compound  functional  remark  highest Γ-point phonon frequency [1/cm]  lab value
B1 BaO  PBEsol  without LO-TO splitting  78  highest zone-centre phonon = 146 cm⁻¹ (infrared TO mode)